We ran revPBE on yttrium trichloride (C2/m) (remark: it relaxed far from the starting structure) and found that its average volume per atom is 43 A^3/atom. In experiments on it, the volume is 31.05 Å³/atom (diffraction).
When alpha-BIBO (C2) is calculated with r2SCAN, the elastic stiffness coefficient c44 is 14.5 GPa and the elastic stiffness coefficient c66 is 72.7 GPa.
We ran RPBE on dilithium tungstate (R-3) and found that its E_form is -2.2 eV atom⁻¹. In the lab, it shows a formation enthalpy of -1604 kJ/mol (trigonal).
We ran vdW-DF-cx on orthorhombic perovskite samarium ferrite and found that its E_form is -2.5 eV atom⁻¹. In experiments on it, the formation enthalpy is -1367 kJ/mol (compiled experimental thermochemistry).
We ran BLYP on Hg3AsS4Br (P63mc) (remark: it relaxed far from the starting structure) and found that its calculated band gap is 1.8 eV. As measured, Hg3AsS4Br (P63mc) has a band gap of 2.43 eV (optical absorption).
We ran PBE on PrPt (Pnma) and found that its average volume per atom is 25 A^3/atom.
When rock-salt europium sulphide is calculated with LAK, the compressional wave velocity vp is 4.32 km s⁻¹, the transverse sound velocity vt is 2.61 km s⁻¹ and the TD is 285 K. Experiment gives it a Debye temperature of 276 K (NaCl type, from elastic constants).
When NaCl-type stannous telluride is calculated with RPBE, the elastic stiffness coefficient c33 is 101 GPa, the elastic stiffness coefficient c44 is 16.3 GPa and the elastic stiffness coefficient c66 is 16.3 GPa. In experiments on it, the C44 is 9.7 GPa (single crystal).
We ran B3LYP on Na₂CdGe₂S₆ (Cc) and found that its E_form is -0.8 eV atom⁻¹.
When Tl₃CuNb₂Se₁₂ (P2₁/c) is calculated with AM05 (remark: it relaxed far from the starting structure), the E_form is -0.5 eV atom⁻¹.
We ran revPBE on Na₂In₂SiS₆ (Cc) and found that its calculated band gap is 2.3 eV. As measured, Na2In2SiS6 (Cc) has a band gap of 3.27 eV (monoclinic).
We ran PBE on PdPb₂ (I4/mcm) and found that its average volume per atom is 24 A^3/atom. In the lab, it shows a volume of 22.95 Å³/atom (diffraction).
We ran optB86b-vdW on Rb₃Ti₃O(PO₄)₃(P₂O₇) (Pca2₁) and found that its calculated direct band gap is 2.74 eV. Experiment gives it a band gap of 3.54 eV (orthorhombic, UV-Vis diffuse reflectance).
We ran PBE+D3 on H-phase Ti₂AlC and found that its compressional wave velocity vp is 8.70 km s⁻¹, its transverse sound velocity vt is 5.46 km s⁻¹ and its TD is 752 K. When it is measured, the longitudinal speed of sound is 8.59 km/s (polycrystal, resonant ultrasound spectroscopy), the transverse speed of sound is 5.423 km/s (polycrystal, resonant ultrasound spectroscopy) and the Debye temperature is 741 K (polycrystal, from elastic constants, resonant ultrasound spectroscopy).
When TiMn2 (P63/mmc) is calculated with vdW-DF-cx, the m_spin(Ti) is 0.00 μB and the m_spin(Mn) is 0.00 μB.
We ran revPBE on alpha-diiron trioxide (R-3c) and found that its E_form is -1.2 eV atom⁻¹. Experiment gives Fe2O3 (R-3c) a formation enthalpy of -824.2 kJ/mol, or -1.708 eV/atom.
When europium (Im-3m) is calculated with rev-vdW-DF2, the compression modulus is 16 GPa. Experimentally, Eu (bcc, Im-3m) has a bulk modulus of 8.3 GPa (300 K).
We ran PBEsol on antifluorite dilithium selenide and found that its calculated band gap is 2.8 eV.
We ran PBEsol on Be₄Si₂O₇(OH)₂ (Cmc2₁) and found that its compression modulus is 66 GPa. In experiments on it, the bulk modulus is 70 GPa (bertrandite, single crystal, isothermal, static compression).
We ran PBE on ferroelectric LiNbO3 (R3c) and found that its high-frequency dielectric constant ε∞ is 5.24. In the lab, it shows an electronic permittivity of 4.5 (single crystal, at 1060 nm, square of refractive index at 1.06 um).
We ran r²SCAN+D3 on CsOs2O6 (Fd-3m) and found that its average volume per atom is 14 A^3/atom.
When cadmium thiogallate (CdGa₂S₄) is calculated with RPBE, the average volume per atom is 25 A^3/atom. Measurements on CdGa2S4 (I-4) find a volume of 22.37 Å³/atom (diffraction).
We ran SCAN on 2H-stannic sulfide and found that its isotropic modulus of rigidity is 19.1 GPa, its E_iso is 47.4 GPa, its polycrystalline Poisson's ratio ν is 0.239, its elastic stiffness coefficient c11 is 134 GPa, its elastic stiffness coefficient c12 is 36.7 GPa and its elastic stiffness coefficient c13 is 7.0 GPa.
When ZrAu₂ (I4/mmm) is calculated with PBE, the E_form is -0.6 eV atom⁻¹.